Simulation summary

Within GGA-PBE, Ti3C2Si (P63/mmc) (+0.75% isotropic strain within the (11-20) plane) is found to have a DOS within ~0.4 eV of E_F of 0.322 states/eV per atom, an E_strain of 1.632 meV/atom and a mean in-plane stress (negative in compression) of 2.946 GPa.
Within GGA-PBE, orthorhombic MnAl6 ((001) plane strained biaxially by +2.25%, remaining dimensions unchanged) is found to have a DOS within ~0.4 eV of E_F of 0.357 states/eV per atom, an E_strain of 11.52 meV/atom and a mean in-plane stress (negative in compression) of 5.084 GPa.
Within GGA-PBEsol, TiNb (R-3m) is found to have a DOS within ~0.4 eV of E_F of 1.652 states/eV per atom and an energy difference ΔE with respect to the Cmmm ordered configuration of 10.99 meV/atom.
Within GGA-PBEsol, HfCoNiSi2 (F222) (I-4m2 order) is found to have a DOS within ~0.4 eV of E_F of 0.603 states/eV per atom, a spin polarisation near the Fermi level of -0.63 % and a max. atomic spin moment m_s of 0.529 μB.
Within GGA-PBE, IrNi5Cu2Al8 (Cmmm) is found to have a DOS within ~0.4 eV of E_F of 0.360 states/eV per atom.
RuCuAl2 (Cmmm) was studied in GGA-PBE, where its DOS within ~0.4 eV of E_F equals 0.523 states/eV per atom.
NbWMo2S8 (Imm2) (+0.5% isotropic strain within the (010) plane) was studied in r²SCAN+SOC, where its DOS within ~0.4 eV of E_F equals 0.207 states/eV per atom.
ordered Si1.5Ge0.5C (P3m1) was studied in r2SCAN meta-GGA, where its DOS within ~0.4 eV of E_F equals 0.126 states/eV per atom.
Within GGA-PBE, HfRe (P-6m2) is found to have a DOS within ~0.4 eV of E_F of 0.887 states/eV per atom.
Within GGA-PBEsol, LaCo5 (Cccm) (-3.6% uniaxial strain along [010]) is found to have a DOS within ~0.4 eV of E_F of 1.285 states/eV per atom, a spin polarisation near the Fermi level of -64.47 % and a max. atomic spin moment m_s of 1.521 μB. In experiments on unstrained LaCo5 (P6/mmm), the ordered moment is 1.6 μB (for Co, 293 K, time-of-flight neutron powder diffraction).
TaNbN2 (P-6) (-4.5% uniaxial strain along [0001], other dimensions held) was studied in GGA-PBE, where its DOS within ~0.4 eV of E_F equals 0.113 states/eV per atom, its E_strain equals 52.12 meV/atom and its uniaxial tensile stress (negative in compression) equals -33.48 GPa.
Pt3Pd5Ge8 (Pm) (+1% biaxial strain in the (100) plane) was studied in GGA-PBEsol, where its DOS within ~0.4 eV of E_F equals 0.322 states/eV per atom.
PtNi3Si4 (Cmc21) ([010] axis strained uniaxially by +0.8%) was studied in GGA-PBE, where its DOS within ~0.4 eV of E_F equals 0.306 states/eV per atom, its E_strain equals 0.418 meV/atom and its uniaxial tensile stress (negative in compression) equals 1.386 GPa.
Within r2SCAN meta-GGA, Co3Fe (P4/mmm) (on the lattice of Pt3Fe) is found to have a DOS within ~0.4 eV of E_F of 1.059 states/eV per atom, a spin polarisation near the Fermi level of -38.22 % and a max. atomic spin moment m_s of 3.332 μB.
TaAsO (P21/c) was studied in AM05, where its DOS within ~0.4 eV of E_F equals 0.406 states/eV per atom.
Within r2SCAN meta-GGA, SnGe2 (P3m1) is found to have a DOS within ~0.4 eV of E_F of 0.081 states/eV per atom.
Within r2SCAN meta-GGA, KNb4O5F (P4/mmm) (shear strain of +5.4% between the [100] and [001] directions) is found to have a DOS within ~0.4 eV of E_F of 0.205 states/eV per atom, an E_strain of 7.102 meV/atom and a shear stress of 3.203 GPa.
Within GGA-PBEsol, HfRu2IrO8 (Pmmm) (+4.5% biaxial strain in the (100) plane, other dimensions held) is found to have a DOS within ~0.4 eV of E_F of 0.659 states/eV per atom.
Within PW91, Ti3Ta5C4 (P3m1) (-1.5% uniaxial strain along [0001]) (remark: doubtful: the average over energy may be far from the value at the Fermi level itself, and can even change the other way) is found to have a DOS within ~0.4 eV of E_F of 0.617 states/eV per atom.
Li3Fe3NbO8 (R-3m) ([0001] axis strained uniaxially by -0.75%) was studied in GGA-PBE (remark: doubtful), where its DOS within ~0.4 eV of E_F equals 0.329 states/eV per atom and its spin polarisation near the Fermi level equals -76.42 %.
cubic scandium dodecaboride was studied in revPBE, where its DOS within ~0.4 eV of E_F equals 0.080 states/eV per atom.
MgAl2 (Cmmm) was studied in GGA-PBE, where its DOS within ~0.4 eV of E_F equals 0.392 states/eV per atom and its energy difference ΔE with respect to the I4/mmm ordered configuration equals -8.021 meV/atom.
In2B4N3P3 (Cm) was studied in PBE+D4, where its DOS within ~0.4 eV of E_F equals 0.172 states/eV per atom.
Within GGA-PBEsol, V2WP3 (P-62c) is found to have a DOS within ~0.4 eV of E_F of 0.446 states/eV per atom.